Calculated properties

Cd$_{2}$Mg$_{4}$S$_{3}$Se$_{3}$ (P3m1); HSE06; computed lowest direct band-gap energy E$_{dir}$ 2.491 eV
alpha-lead(II) oxide (P4/nmm), +1.5% biaxial strain in the (110) plane; HSE06; computed lowest direct band-gap energy E$_{dir}$ 3.155 eV [measured: unstrained PbO (P4/nmm): smallest direct gap 2.84 eV (300 K, optical absorption)]
SrYNO (P4/mmm); HSE12s; computed lowest direct band-gap energy E$_{dir}$ 1.724 eV
GeS$_{2}$ (germanium disulfide) (P2$_{1}$/c); r2SCAN+rVV10; computed lowest direct band-gap energy E$_{dir}$ 2.868 eV
MgCd$_{3}$ZnTe$_{5}$ (R3m); r2SCAN; computed lowest direct band-gap energy E$_{dir}$ 1.357 eV
B4PAsSb2 (Amm2), +1.5% biaxial strain in the (010) plane; HSE06; computed lowest direct band-gap energy E$_{dir}$ 1.263 eV
MgIn$_{2}$O$_{4}$ (magnesium indium oxide) (Cmcm); r2SCANh; computed lowest direct band-gap energy E$_{dir}$ 3.006 eV
BaSrInAsO$_{6}$ (F$\bar{4}$3m); GW (G0W0@r2SCAN); computed lowest direct band-gap energy E$_{dir}$ 2.181 eV
In$_{2}$Ga$_{2}$BAs$_{5}$ (I$\bar{4}$m2); HSE06; computed lowest direct band-gap energy E$_{dir}$ 0.616 eV
Pb2Zn2SeSTe2 (Pm); HSE06; computed lowest direct band-gap energy E$_{dir}$ 1.651 eV
PtSnS (Pca2$_{1}$); SCAN; computed lowest direct band-gap energy E$_{dir}$ 0.978 eV
α-lead fluoride (Pnma); HSE06; computed lowest direct band-gap energy E$_{dir}$ 5.833 eV [measured: PbF2 (Fm-3m): band gap 5.84 eV (298 K, reflectance)]
BiGaO3 (Pcca), +1.5% biaxial strain in the (010) plane, other dimensions held; LMBJ; computed lowest direct band-gap energy E$_{dir}$ 3.345 eV
zinc-blende ZnTe, +3% shear strain between [110] and [001]; RS-DDH; computed lowest direct band-gap energy E$_{dir}$ 2.024 eV [measured: unstrained ZnTe (F-43m): band gap 2.26 eV]
MgAl2O4 spinel (Fd-3m), +1% uniaxial strain along [110]; PBEsol; computed lowest direct band-gap energy E$_{dir}$ 5.134 eV
IBrCl$_{2}$ (P$\bar{1}$), at 8 GPa; HSE06+D3; computed lowest direct band-gap energy E$_{dir}$ 2.308 eV